First-principles data

Y₆BiO₁₂ (R3̄, rhombohedral), -3% biaxial strain in the (11-20) plane / DFT-r2SCAN / c 9.061 Å / theoretical density 6.054 g/cc / mean nearest-neighbour distance 2.164 Å / shortest O–neighbor distance in the first coordination shell 2.061 Å / first-shell O bond distance (max.) 2.356 Å / out-of-plane strain normal to (112̄0) 2.849 %
LiBaTlSb₂ (I4̄m2, tetragonal) / MACE-MPA-0 (machine-learned potential) / lowest Γ-point phonon frequency excluding acoustic modes (imaginary reported as negative) 36.80 cm⁻¹
In₆N₄PAs (P3m1, trigonal) / DFT-PBEsol / lowest Γ-point phonon frequency excluding acoustic modes (imaginary reported as negative) 28.92 cm⁻¹
Mg3ZnO4 (P-6m2), at 1.5 GPa / DFT-r2SCAN / theoretical bandgap energy 3.0 eV
KAuO₂ (Cmcm, orthorhombic), +0.75% biaxial strain in the (001) plane / DFT-PBEsol / low-frequency dielectric constant 6
Y2Ag2Se3S (Cm), at 6 GPa / DFT-PBEsol / lowest Γ-point phonon frequency excluding acoustic modes (imaginary reported as negative) 62.63 cm⁻¹ / average electronic part of the relative permittivity 9.482 / n_avg (long-wavelength limit, mean over directions) 3.079
Mg2Pb2SeTe3 (P-4m2) / PET-OMat-S (machine-learned potential) (remark: without LO-TO splitting) / maximum zone-center phonon frequency (no LO-TO splitting) 253 cm⁻¹
Ge₄S₅O₃ (P1, triclinic) / DFT (LDA) / average volume per atom 19 Å³/atom
Ag₂Cu₃In (P6̄2m, hexagonal) / DFT-HSE06 / density of states within about 0.2 eV of the Fermi energy 0.249 states/eV per atom
CuGaS₂ (P6₃/mmc, hexagonal) / DFT-PBEsol / Voigt–Reuss–Hill shear modulus 19.84 GPa / VRH Young's modulus 54.79 GPa / stiffness matrix element C11 98.96 GPa / stiffness matrix element C12 40.31 GPa / stiffness matrix element C13 48.84 GPa
AgNa2YCl6 (R3) / DFT-PBEsol (remark: doubtful) / hole effective mass (harmonic mean over directions) 3.201 m_0
Mn₅Ge (P3̄m1, trigonal) / r²SCAN+SOC / net spin moment 3.1 μB per atom
BaCuSnGe₂ (I4mm, tetragonal) / WC (remark: doubtful: it includes the strain energy of another functional's geometry) / formation energy per atom -0.4 eV per atom
Pt₂AlGe (Pmc2₁, orthorhombic) / DFT-r2SCAN / formation energy per atom -0.8 eV per atom
BaNi₂As₂ (C2/m, monoclinic) / optB86b-vdW / formation energy per atom -0.7 eV per atom
ZrAlN₂ (I4₁/amd, tetragonal) / r²SCAN+rVV10 / formation energy per atom -1.5 eV per atom
AlCoIrNi (Pmmm) / WC / net spin moment 0.3 μB per atom
Al₄P₂AsSb (R3m, rhombohedral), +1.5% biaxial strain in the (0001) plane / DFT-r2SCAN / unit-cell edge length a 4.086 Å / c 39.32 Å / theoretical density 3.212 g/cc / mean nearest-neighbour distance 2.431 Å / shortest Sb–neighbor distance in the first coordination shell 2.583 Å / first-shell Sb bond distance (max.) 2.659 Å
NiGa₂Al₆ (P6̄2m, hexagonal) / DFT-PBEsol / formation energy per atom -0.2 eV per atom
Pb₄CdS₃Se₂ (R3m, rhombohedral) / DFT-HSE06 / average volume per atom 26 Å³/atom
Ir₂CuAl₄ (R3̄m, rhombohedral), +1.5% shear strain between [1-100] and [11-20] / DFT-HSE06 / theoretical bandgap energy 0.0 eV
ScAlN2 (R-3m), at 10 GPa / DFT-r2SCAN / theoretical minimum direct band gap 2.981 eV
PtNi₄Al₅ (P4/mmm, tetragonal) / DFT-r2SCAN / theoretical bandgap energy 0.0 eV
ScRhCuSi (F4̄3m, cubic) / PET-OMAD-S (machine-learned potential) / incompressibility 157 GPa
TaW5Nb2 (I4/mmm) / r²SCAN+SOC / theoretical bandgap energy 0.0 eV
3R-MoTe2 (R3m), at 3 GPa / r²SCAN+rVV10 / average volume per atom 24 Å³/atom [experimental value: MoTe2 (P63/mmc) at ambient pressure: volume 24.96 Å³/atom (diffraction)]
AgCuAl₂O₄ (P6̄m2, hexagonal) / DFT-r2SCAN / average volume per atom 10 Å³/atom
NaAlGe (F-43m) / PET-OMAD-S (machine-learned potential) / average volume per atom 21 Å³/atom [experimental value: NaAlGe (P4/nmm): volume 21.46 Å³/atom (diffraction)]
ScGaN₂ (P4mm, tetragonal) / M06-SX / theoretical bandgap energy 1.8 eV
L12 NbRh₃, -3% biaxial strain in the (111) plane / DFT (LDA) / lowest Γ-point phonon frequency excluding acoustic modes (imaginary reported as negative) 152.6 cm⁻¹
GaAl₃As₄ (P4̄3m, cubic), -1.5% biaxial strain in the (001) plane / DFT-HSE06 / theoretical minimum direct band gap 2.004 eV [experimental value: unstrained Ga0.25Al0.75As (alloy, F-43m): smallest direct gap 2.42 eV (300 K, Schottky barrier photoresponse)]
YPdAs (P6₃mc, hexagonal) / TM / density of states within about 0.2 eV of the Fermi energy 0.215 states/eV per atom